Computed values

We ran PBEsol on RuAsP in Pmn21 (+3% biaxial strain in the (001) plane) and found that its theoretical smallest direct gap is 0.797 eV.

When zirconium orthogermanate in I4₁/amd, tetragonal (-0.5% biaxial strain in the (001) plane) is calculated with r²SCAN (remark: without LO-TO splitting), the top optical phonon is 917 cm-1. In the lab, unstrained ZrGeO4 (I41/a) shows a highest zone-centre phonon of 802 cm⁻¹ (powder, Raman spectroscopy).

When Al₂MgGeN₄ in I4̄, tetragonal is calculated with PBEsol, the theoretical smallest direct gap is 2.995 eV.

When AlGaInAs₃ in P3m1, trigonal (-1.5% uniaxial strain along [0001]) is calculated with r²SCAN, the energy relative to the unstrained cell is 2.212 meV/atom and the uniaxial stress, positive in tension is -1.878 GPa.

We ran PBEsol on AlRbSi in P6̄m2, hexagonal and found that its elastic Debye temperature is 313.0 K.

When Pt₂Ir₂Sr₄C₃N in Fmmm, orthorhombic is calculated with MACE-MPA-0 (machine-learned potential), the elastic Debye temperature is 250.2 K.

When AlPdCaSi₂ in I4̄m2, tetragonal (+2.4% biaxial strain in the (100) plane) is calculated with r²SCAN, the lowest optical phonon at the zone centre (negative if imaginary) is 76.04 cm⁻¹.

We ran PET-OMat-S (machine-learned potential) on Zn₃Cd₂MgO₆ in R3, rhombohedral (remark: without LO-TO splitting) and found that its top optical phonon is 544 cm-1.

When AlPt₂Mg in I4/mmm, tetragonal (on the lattice of MgPt2In) is calculated with vdW-DF3-opt1, the density of states within about 0.2 eV of the Fermi level is 0.242 states/eV per atom and the mean Fermi velocity is 10.22 10⁵ m/s.

We ran HSE06 on ordered Cs₁.₅Li₁.₅Bi in R3̄m, rhombohedral and found that its lowest optical phonon at the zone centre (negative if imaginary) is 28.91 cm⁻¹.

We ran PBEsol on CaMg2CdO4 in Cmmm (+1.5% biaxial strain in the (001) plane) and found that its volume is 11.8 Å³/atom.

We ran LDA on InMn₃C in Pm3̄m, cubic and found that its density of states within about 0.4 eV of the Fermi level is 1.133 states/eV per atom, its spin polarisation near the Fermi level is -31.38 % and its largest spin moment on one atom is 2.126 μB.

When LiRh₂Ti in P4/mmm, tetragonal (on the lattice of TiRh2Zn) is calculated with r²SCAN, the phonon-limited resistivity at 300 K is 7.3 μΩ cm.

We ran LDA+U+SOC on Zn₂Cd₃SeTe₄ in I4̄m2, tetragonal and found that its theoretical smallest direct gap is 0.312 eV.

When AlNiRuMn in F4̄3m, cubic (+0.75% uniaxial strain along [001]) is calculated with WC, the net moment is 0.99 μB/atom.

When SnSr₄GeO₈ in C2/m, monoclinic is calculated with PBEsol, the mean electron mass is 0.37 m_e.